{"formula": "BAl3P3As", "sg": "Pm", "xc": "evGW0@r2SCAN", "calculated band gap [eV]": 1.65}
{"formula": "tetragonal Pt₃HfMg₂", "sg": "#123", "xc": "r2SCAN+SOC", "volume [Å³ per atom]": 16.6}
{"formula": "WMoO6", "sg": "R3m", "case": "+2% uniaxial strain along [0001]", "xc": "AM05", "calculated band gap [eV]": 1.88}
{"formula": "Mg2Pb3", "sg": "R-3m", "xc": "LDA", "volume [Å³ per atom]": 26.1}
{"formula": "V5Mo", "sg": "Cmmm", "xc": "LDA", "D(E) averaged from about 0.2 eV below to about 0.2 eV above EF [states/eV per atom]": 1.360}
{"formula": "In5As4Sb", "sg": "R3m", "xc": "LDA", "E_f [eV per atom]": -0.17}
{"formula": "Cu2TlAlOSe3", "sg": "P1", "xc": "r²SCAN", "crystal density [g/cc]": 6.224, "average nearest-neighbor distance ⟨dNN⟩ [Å]": 2.162, "lattice constant a [Å]": 5.465, "b-axis lattice constant [Å]": 5.467, "c [Å]": 6.649, "first-shell ⟨d⟩ at the Tl site [Å]": 2.372}
{"formula": "rhombohedral Al₂BaB₂O₇", "sg": "#155", "measured": "electronic permittivity = 2.3 (along c, square of the refractive index at the longest measured wavelength)", "xc": "GGA-PBEsol", "average electronic part of the relative permittivity": 2.541, "long-wavelength refractive index n∞ averaged over polarisation directions": 1.594, "double refraction (ne − no)": -0.086}
{"formula": "trigonal Al₂Pd₂MgCa", "sg": "#164", "xc": "MS2", "D(E) averaged from about 0.2 eV below to about 0.2 eV above EF [states/eV per atom]": 0.404}
{"formula": "Cs3AuC4N4", "sg": "R3c", "xc": "GGA-PBEsol", "incompressibility [GPa]": 11}
{"formula": "rhombohedral Ga₂In₂PAs₃", "sg": "#160", "case": "(101̄0) in-plane biaxial strain of +2%", "xc": "GGA-PBEsol", "remark": "without LO-TO splitting", "top zone-centre optical mode [cm^-1]": 307}
{"formula": "orthorhombic Ga₂Mg₂PN", "sg": "#74", "xc": "r²SCAN", "volume [Å³ per atom]": 16.4}
{"formula": "orthorhombic Al₃NbTi₂", "sg": "#65", "xc": "optB86b-vdW", "volume [Å³ per atom]": 16.2}
{"formula": "PdTeO4", "sg": "C2/c", "xc": "GGA-PBEsol", "Hill shear modulus [GPa]": 19.98, "VRH-averaged elastic modulus E [GPa]": 49.86, "VRH Poisson's ratio": 0.248, "longitudinal sound velocity vl (polycrystalline) [km/s]": 3.426, "shear sound speed (polycrystalline) [km/s]": 1.983}
{"formula": "CdGa4P4Te", "sg": "R3m", "xc": "PET-OMat-S+D3(BJ) (machine-learned potential)", "Hill shear modulus [GPa]": 26.85, "VRH-averaged elastic modulus E [GPa]": 71.42, "elastic tensor component C11 [GPa]": 119.6, "elastic tensor component C12 [GPa]": 43.98, "elastic tensor component C13 [GPa]": 39.22, "elastic tensor component C33 [GPa]": 147.6}
{"formula": "AlIn3S4", "sg": "Pm-3m", "xc": "GGA-PBEsol", "volume [Å³ per atom]": 20.7}
{"formula": "trigonal MgKSbCl₆", "sg": "#149", "xc": "GGA-PBEsol", "E_f [eV per atom]": -1.52}
{"formula": "hexagonal SnAgZr₄C₂", "sg": "#187", "xc": "GGA-PBEsol", "electrical resistivity at 300 K [μΩ-cm]": 36.1}
{"formula": "LaCo3Pd2", "sg": "Cmmm", "case": "-2% uniaxial strain along [010]", "xc": "r2SCAN+rVV10", "volume [Å³ per atom]": 16.0}
{"formula": "hexagonal Ta₄GeSiN₂", "sg": "#187", "xc": "r²SCAN", "crystal density [g/cc]": 12.90, "average nearest-neighbor distance ⟨dNN⟩ [Å]": 2.301, "lattice constant a [Å]": 3.247, "c [Å]": 12.02, "average distance from the Ta site to its 3 nearest neighbors [Å]": 2.188}
{"formula": "tetragonal Hg₂GeSiAs₄", "sg": "#82", "case": "uniaxially strained by +2% along [001]", "xc": "SOGGA", "strain energy per atom [meV per atom]": 1.461, "uniaxial stress (tension positive) [GPa]": 1.008}
{"formula": "AlHf₂C MAX phase", "sg": "#194", "xc": "HSE03", "remark": "without LO-TO splitting", "top zone-centre optical mode [cm^-1]": 613}
{"formula": "hexagonal ZnIrLa", "sg": "#187", "xc": "LAK", "remark": "doubtful: it includes the strain energy of another functional's geometry", "E_f [eV per atom]": -0.66}
{"formula": "cubic Ta₂NaRbO₆", "sg": "#225", "xc": "LDA", "volume [Å³ per atom]": 12.4}
{"formula": "AlB2-type hafnium diboride", "sg": "#191", "measured": "density = 11.2 g/cm³ (ceramic, bulk density), a = 3.137, c = 3.468 Å (AlB2 type, polycrystal, X-ray diffraction)", "xc": "r²SCAN", "crystal density [g/cc]": 11.21, "average nearest-neighbor distance ⟨dNN⟩ [Å]": 2.044, "lattice constant a [Å]": 3.137, "c [Å]": 3.479, "average nearest-neighbor distance around Hf (CN = 12) [Å]": 2.511}
{"formula": "tetragonal CuRh₃", "sg": "#123", "xc": "rev-vdW-DF2", "remark": "without LO-TO splitting", "top zone-centre optical mode [cm^-1]": 254}
{"formula": "tetragonal HfSi₃C₄", "sg": "#115", "xc": "GFN1-xTB (tight binding)", "remark": "without LO-TO splitting", "top zone-centre optical mode [cm^-1]": 723}
{"formula": "monoclinic KCsAs₂O₄", "sg": "#5", "xc": "LDA", "hole effective mass mh* harmonically averaged over directions [m_e]": 2.226}
{"formula": "hexagonal AlNbTi", "sg": "#194", "case": "+1.2% shear deformation between [112̄0] and [11̄00]", "xc": "OFR2", "calculated band gap [eV]": 0.00}
{"formula": "BaMgOPo", "sg": "P63mc", "case": "+3% biaxial strain in the (0001) plane, other dimensions held", "xc": "HSE", "lowest zone-centre optic mode frequency (negative when imaginary) [cm^-1]": 31.16}
{"formula": "scheelite LuNbO4", "sg": "I41/a", "xc": "HSE", "calculated band gap [eV]": 5.35}
{"formula": "trigonal BiIn₄", "sg": "#164", "case": "uniaxially strained by +1.6% along [11̄00]", "xc": "MACE-MPA-0 (machine-learned potential)", "strain energy per atom [meV per atom]": 0.250, "uniaxial stress (tension positive) [GPa]": 0.177}